Calculations on the (100) facet of AgYSi (Pnma) (14.1 Å film) with hybrid DFT (HSE06) yield a calculated band gap of 0.0 eV.
Calculations on the (001) facet of AuNi (P4/nmm) (6.9 Å film) with PBEsol+DMFT yield a calculated band gap of 0.0 eV.
With DFT (PBEsol), we obtain for Pt3AuZn2 (P4/mmm) a calculated band gap of 0.0 eV.
With hybrid DFT (HSE06), we obtain for the (010) facet of Zn2SnCs2Te4 (C2/m) (6.7 Å film) a calculated band gap of 1.8 eV.
Calculations on the (110) facet of CuW4Ta5 (P4/mmm) (9.1 Å film) with hybrid DFT (HSE06) yield a calculated band gap of 0.0 eV.
With DFT (r2SCAN), we obtain for the (101) facet of La4Ba2As3N2 (I4/mmm) (9.5 Å film) a calculated band gap of 0.0 eV.
With HSE12s, we obtain for PdPt3Hf2 (P4mm) a calculated band gap of 0.0 eV.
With hybrid DFT (HSE06), we obtain for the (101) surface of CaZn (Pm-3m) (10.2 Å film) a calculated band gap of 0.0 eV.
Calculations on the (10-10) facet of Zn2AgAu2Sr (P-3m1) (11.6 Å film) with hybrid DFT (HSE06) yield a calculated band gap of 0.0 eV.
With HISS+SOC, we obtain for Li2RbSbBr6 (R-3) a calculated band gap of 3.8 eV.
With DFT (r2SCAN), we obtain for the (110) facet of Ru2NbTi (P4/mmm) (4.3 Å film) a calculated band gap of 0.0 eV.
With r²SCAN+SOC, we obtain for the (110) facet of ULi4O5 (I4/m) (18.9 Å film) a calculated band gap of 2.0 eV.
With HISS, we obtain for the (001) surface of Hf2CoAu (P21/m) (12.2 Å film) a calculated band gap of 0.0 eV.
With HSEsol, we obtain for the (110) facet of AlTi3O (Cmcm) (11.6 Å film) a calculated band gap of 0.0 eV.
With r²SCAN+D4, we obtain for the (010) facet of B3NPAs (Cm) (7.4 Å film) a calculated band gap of 1.5 eV.
Calculations on the (11-20) surface of LaYCu2O4 (P-3m1) (7.3 Å film) with HISS+SOC yield a calculated band gap of 3.9 eV.
Calculations on Rb2Se5 (C2/m) with hybrid DFT (HSE06) yield a calculated band gap of 1.7 eV.
With HSEsol, we obtain for the (10-10) facet of Al4YMg (P-3m1) (9.5 Å film) a calculated band gap of 0.0 eV.
Calculations on ZrHf2Ba2O8 (C2/m) with OFR2 yield a calculated band gap of 4.1 eV.
With HISS+SOC, we obtain for the (110) facet of cubic barium difluoride (Fm-3m) (6.5 Å film) a calculated band gap of 7.9 eV. Experimentally, bulk BaF2 (Fm-3m) has a band gap of 10.5 eV.
With HISS, we obtain for the (10-10) surface of WNi2 (P6/mmm) (7.0 Å film) a calculated band gap of 0.0 eV.
With r²SCAN+SOC, we obtain for the (10-10) facet of 211 MAX phase AlTa2C (13.3 Å film) a calculated band gap of 0.0 eV. In experiments on bulk AlTa2C (211 MAX phase, P63/mmc), the band gap is 0 eV (a metal, no gap).
With DFT (r2SCAN), we obtain for PbSn2Si3C4Ge2 (P1) a calculated band gap of 0.0 eV.
Calculations on the (0001) facet of Ni9Ti2Zr (R-3m) (12.5 Å film) with hybrid DFT (HSE06) yield a calculated band gap of 0.0 eV.
Calculations on V5S8 (C2/m) with SCAN+rVV10 yield a calculated band gap of 0.2 eV.
With HSE12s, we obtain for the (100) facet of ditantalum silicide (Ta2Si) (Pnma) (16.8 Å film) a calculated band gap of 0.0 eV. Experimentally, bulk Ta2Si (I4/mcm) has a band gap of 0 eV (metallic, no gap).
Calculations on the (001) facet of Ni4Co4Fe (I4/mmm) (3.5 Å film) with hybrid DFT (HSE06) yield a calculated band gap of 0.0 eV.
Calculations on the (11-20) surface of Pb4SnSSe4 (R3m) (8.5 Å film) with DFT (PBEsol) yield a calculated band gap of 0.9 eV.
With r²SCAN+rVV10, we obtain for AlRu2Ti (P4/mmm) a calculated band gap of 0.0 eV.
Calculations on the (010) facet of Ga5InMg6 (C2/m) (6.4 Å film) with hybrid DFT (HSE06) yield a calculated band gap of 0.0 eV.
With hybrid DFT (HSE06), we obtain for BiMg2Li2As (P-4m2) a calculated band gap of 1.1 eV.
Calculations on the (110) surface of LaPdIn4 (Cmcm) (8.8 Å film) with HISS yield a calculated band gap of 0.0 eV.